First-principles data

We ran DFT (PBEsol) on Pb3Si [#51] and found that its density of states within about 0.2 eV of the Fermi energy is 0.264 states/eV per atom.
When Na2PtC6N6 [P-31m] (+1% biaxial strain in the (0001) plane) is calculated with hybrid DFT (HSE06) (remark: doubtful), the harmonic mean of the directional hole effective masses is 3.938 m_0.
When MgZnSSe [Pm] (-1.6% biaxial strain in the (001) plane) is calculated with DFT (PBEsol), the static k value is 8.
In experiments on LaAs2 (Cc), the volume is 24.90 Å³/atom (295 K, diffraction). When LaAs2 [#65] is calculated with SevenNet-l3i5 (machine-learned potential) (remark: doubtful: it relaxed to a cell whose proportions differ from the given one's by over 8%), the volume per atom is 25 Å³/atom.
We ran DFT (r2SCAN) on Ga2MoW2 [#127] and found that its formation energy from the elements is 0.3 eV/atom.
In experiments on unstrained VS (Pnma), the volume is 14.11 Å³/atom (diffraction). We ran DFT (r2SCAN) on MnP-type VS (under uniaxial strain of +0.8% in the [100] direction) and found that its volume per atom is 14 Å³/atom.
We ran DFT (r2SCAN) on WSc6O12 [#148] (under uniaxial strain of +2% in the [1-100] direction) (remark: doubtful) and found that its electron band mass is 4.57 m_0.
We ran DFT (r2SCAN) on Ag2AlGaS4 [I-42m] and found that its C13 is 59.30 GPa, its C33 is 103.0 GPa, its C44 is 25.23 GPa, its νH is 0.359, its vL (polycrystal) is 4.815 km/s and its transverse acoustic velocity vT in polycrystalline form is 2.259 km/s.
Experiment gives unstrained GaRhLi2 (F-43m) a volume of 13.72 Å³/atom (diffraction). We ran hybrid DFT (HSE06) on GaRhLi2 [#216] ((001) in-plane biaxial strain of -2.4%) and found that its volume per atom is 13 Å³/atom.
We ran MACE-MPA-0 (machine-learned potential) on W5Se8Te2 [#156] (remark: doubtful: it includes the strain energy of another functional's geometry) and found that its formation energy from the elements is -0.2 eV/atom.
We ran r²SCAN+D3(BJ)-ATM on Al2Zr5B3 [#166] (in the unit cell of Zr5Al2C3) and found that its density of states within about 0.2 eV of the Fermi energy is 0.711 states/eV per atom.
We ran PET-OMat-S (machine-learned potential) on SnW3Ta2 [#65] and found that its volume per atom is 17 Å³/atom.